Within r2SCAN, Sc<sub>4</sub>BiAsSe<sub>2</sub> in No. 10 is found to have a lattice parameter a of 6.848 Å, a lattice constant b of 3.950 Å and a c lattice constant of 6.923 Å. RuPt<sub>4</sub>NiGe<sub>4</sub> in No. 38 was studied in r2SCAN, where its lattice parameter a equals 7.399 Å, its lattice constant b equals 3.401 Å and its c lattice constant equals 12.28 Å. Within r²SCAN+D3(BJ), As substituting for S (site 4 of 4) in Hf3ZrS8 in C2/m (12.5% As) (remark: doubtful) is found to have a lattice parameter a of 24.38 Å. Zn substituting for Ga in In3GaTeSe3 in R3m (1 in 4) was studied in r²SCAN+D3(BJ), where its lattice parameter a equals 4.045 Å, its c lattice constant equals 49.80 Å, its average of the 4 shortest interatomic distances from the doping site equals 2.545 Å and its change in cell volume per atom equals -1.055 %. σ-nickel pyrophosphate was studied in r2SCAN (remark: not the ground state), where its lattice parameter a equals 4.462 Å, its lattice constant b equals 9.876 Å and its c lattice constant equals 5.200 Å. In the lab, it shows a = 4.475, c = 5.212 Å (diffraction, on the paper's own axes). CuAlSe2 in C2 was studied in rVV10, where its lattice parameter a equals 5.549 Å, its lattice constant b equals 5.548 Å, its c lattice constant equals 5.687 Å, its volumetric mass density equals 4.713 g/cm^3, its avg. NN distance r<sub>NN</sub> equals 2.504 Å and its average distance d<sub>avg</sub> from Al to the 8 nearest atoms equals 2.639 Å. As measured, CuAlSe2 (chalcopyrite, I-42d) has a density of 4.7 g/cm³. InGaAsSb in No. 1 was studied in r2SCAN, where its lattice parameter a equals 4.328 Å, its lattice constant b equals 7.493 Å and its c lattice constant equals 7.510 Å. Within r2SCAN, Ga<sub>3</sub>N<sub>2</sub>P in No. 157 is found to have a lattice parameter a of 5.907 Å, a c lattice constant of 5.585 Å, a volumetric mass density of 5.277 g/cm^3, an avg. NN distance r<sub>NN</sub> of 2.022 Å and a minimum interatomic distance of 1.924 Å.